Simulation summary

formula, symmetry, method, remark, result, experimental value
RuCoNiAl3 intermetallic, P4mm, DFT-r2SCAN, without LO-TO splitting, top zone-centre optical mode 407 cm-1, -
beryllium zinc sulfide BeZn2S3, P3m1, DFT (LDA), -, hole effective mass (harmonic mean over directions) 0.422 m_0, -
niobium tungsten aluminum carbide Nb3WAl2C2, P3m1, DFT-PBE, -, electronic density of states near the Fermi level (within about 0.2 eV) 0.381 states/eV per atom, -
ilmenite-type MgGeO3, -, DFT-PBEsol, without LO-TO splitting, top zone-centre optical mode 686 cm-1, "highest zone-centre phonon = 719 cm⁻¹ (powder, 293 K, Raman spectroscopy)"
TaWMo2 intermetallic, Fm-3m, DFT-r2SCAN, -, softest optical mode frequency at q = 0 (negative if unstable) 165.7 cm-1; λ 0.241; electron mean free path at room temperature 18.53 nm, -
sinoite (Si2N2O), -, DFT-PBEsol, -, vt (polycrystal) 5.784 km/s; Debye temperature ΘD from the average sound velocity 830.7 K, -
zirconium scandium boride ZrSc2B6, R-3m, DFT-PBEsol, -, average volume per atom 9.9 A^3/atom, -
titanium hafnium carbide TiHfC2, I41/amd, DFT-PBE, doubtful: it includes the strain energy of another functional's geometry, heat of formation -0.86 eV atom⁻¹, -